Calculated properties

Task: estimate the HSEsol result for MnNbAl [P6<sub>3</sub>/mmc].
Answer: K<sub>0</sub> 121 GPa

Task: estimate the MACE-MPA-0 (machine-learned potential) result for MgAg<sub>5</sub> [F-43m].
Answer: formation enthalpy 0.01 eV atom⁻¹

Task: estimate the HSE06 result for Mg<sub>2</sub>ZnO<sub>3</sub> [P-6m2].
Answer: calculated electronic band gap 3.62 eV

Task: estimate the HSE06+D3 result for MoCl<sub>6</sub> [P-31m].
Answer: cell volume per atom 27.2 Å^3/atom

Task: estimate the DSH result for zinc-blende BeS [F-43m] (under biaxial strain of +2% in the (110) plane).
Answer: calculated electronic band gap 4.55 eV
In the lab, unstrained BeS (F-43m) shows a band gap of 5.5 eV.

Task: estimate the Stillinger-Weber (force field) result for ordered HgS<sub>0.6</sub>Te<sub>0.4</sub> [Imm2].
Answer: K<sub>0</sub> 55 GPa

Q: What does HSE06 give for ordered Rb<sub>2</sub>Te<sub>0.5</sub>Se<sub>0.5</sub> [P4/mmm]?
A: The calculated minimum direct energy gap is 2.617 eV.

Task: estimate the PET-MAD-S 1.6+D3(BJ) (machine-learned potential) result for HgZn2SeTe2 [Imm2] (remark: without LO-TO splitting).
Answer: maximum zone-center phonon frequency (no LO-TO splitting) 201 cm^-1

Task: estimate the LDA result for VPtGa [F-43m].
Answer: calculated minimum direct energy gap 0.299 eV

Task: estimate the PBEsol result for HgSnBi<sub>2</sub> [I-42d].
Answer: cell volume per atom 37.7 Å^3/atom

Task: estimate the LDA result for ordered W<sub>0.5</sub>Mo<sub>0.5</sub>Pt [I4/mmm] (in the WMoRh<sub>2</sub> lattice).
Answer: density of states N(E) averaged over approximately E<sub>F</sub> ± 0.2 eV 0.899 states/eV per atom and ⟨v<sub>F</sub>⟩ 3.853 10⁵ m/s

Q: What does HSE06 give for BaAgSiGe<sub>2</sub> [I4mm]?
A: The density of states N(E) averaged over approximately E<sub>F</sub> ± 0.2 eV is 0.193 states/eV per atom.

Task: estimate the M06 result for KYSe<sub>2</sub> [P-3m1].
Answer: calculated minimum direct energy gap 4.060 eV

Q: What does r2SCAN+SOC give for Sc2HfN3 [Immm]?
A: The density of states N(E) averaged over approximately E<sub>F</sub> ± 0.2 eV is 0.175 states/eV per atom.

Q: What does sX-LDA give for Ta<sub>2</sub>MoAu [Fm-3m]?
A: The cell volume per atom is 16.6 Å^3/atom.

Q: What does r2SCAN+D3(BJ) give for ordered Cs<sub>0.5</sub>Rb<sub>0.5</sub>LiS [P4mm]?
A: The calculated minimum direct energy gap is 3.293 eV.

Task: estimate the HSE06 result for Rb<sub>2</sub>CuAuO<sub>4</sub> [Amm2].
Answer: mean interatomic distance between gold and its 4 nearest neighbouring atoms 1.986 Å

Task: estimate the HSE06 result for HfPdGe<sub>2</sub> [P4/mmm] (remark: without LO-TO splitting).
Answer: maximum zone-center phonon frequency (no LO-TO splitting) 210 cm^-1

Task: estimate the HSE06 result for Mg3Sc3Zn2Al [P-62m].
Answer: cell volume per atom 20.3 Å^3/atom

Task: estimate the MN15 result for CaSn2S3 [I4/mmm] (+1.5% uniaxial strain along [100]).
Answer: cell volume per atom 24.7 Å^3/atom

Task: estimate the r²SCAN result for CuO [P4<sub>2</sub>/mmc] (uniaxial strain ε = -0.8% along [100]) (remark: without LO-TO splitting).
Answer: maximum zone-center phonon frequency (no LO-TO splitting) 535 cm^-1
As measured, unstrained CuO (monoclinic tenorite, C2/c) has a highest zone-centre phonon of 633.5 cm⁻¹ (powder, in situ Raman).

Task: estimate the PBEsol result for Be<sub>3</sub>ZnSe<sub>4</sub> [P-43m].
Answer: static dielectric constant κ 8.5

Q: What does GW (G₀W₀@r2SCAN) give for MgCO<sub>3</sub> [P321]?
A: The calculated electronic band gap is 8.45 eV.

Task: estimate the r2SCAN+rVV10 result for CaRhCoP<sub>2</sub> [I-4m2] (shear strain of +3% between the [110] and [001] directions).
Answer: density of states N(E) averaged over approximately E<sub>F</sub> ± 0.2 eV 0.448 states/eV per atom, electron spin polarization in an energy window around E<sub>F</sub> 25.43 %, largest atomic spin magnetic moment 1.081 μB, elastic strain energy 3.767 meV per atom and tangential stress 2.726 GPa